Simulation summary

[GGA-PBEsol] HfMoO5 in Pmn21, (100) surface, 7.7 Å film: calculated band gap = 2.1 eV
[SCAN] titanium(IV) oxide-II, (010)-oriented surface, 11.0 Å film: calculated band gap = 3.0 eV [expt.: TiO2 (Pbcn): band gap = 3.18 eV (powder, nanostructure, valence-loss EELS and UV-VIS diffuse reflectance)]
[GGA-PBEsol] tetragonal tin difluoride, (001)-oriented surface, 6.2 Å film: calculated band gap = 2.9 eV
[GGA-PBEsol] GaSc3O6 in #146: calculated band gap = 4.3 eV
[LDA] Ti3SnSe8 in P-3m1: calculated band gap = 0.0 eV
[HSE06@PBE] magnesium silicon nitride, film, in (110) orientation,, about 10 Å thick (on the ordered crystal's own axes): calculated band gap = 4.0 eV
[GGA-PBEsol] elemental rhodium, film, in (110) orientation,, about 8 Å thick: calculated band gap = 0.0 eV
[vdW-DF-cx] palladium in #225, (001)-oriented surface, 5.9 Å film: calculated band gap = 0.0 eV [expt.: bulk Pd (Fm-3m): band gap = 0 eV (a metal, no gap)]
[rev-vdW-DF2] TiNbN2 in #187, (11-20)-oriented surface, 8.9 Å film: calculated band gap = 0.0 eV
[r2SCAN+rVV10] GeSb2S2Te2 in #160 (remark: doubtful: the gap is so narrow that the bands may be crossed or inverted): calculated band gap = 0.1 eV
[mBJ] GaBN2 in #160: calculated band gap = 4.1 eV
[HSE06@PBE] LiBeAs in P4/nmm, (100) surface, 11.3 Å film: calculated band gap = 1.8 eV
[HSE06] delafossite LaCuO2 in R-3m, (11-20) surface, 7.7 Å film: calculated band gap = 3.4 eV
[r²SCAN] Ta3CN2 in Cm: calculated band gap = 0.0 eV
[HSE06@PBE] Sr4Hf3ZrO12 in P4/m: calculated band gap = 5.8 eV
[HSE06@PBE] In2SeS in #160, isolated sheet, 4 layers: calculated band gap = 1.4 eV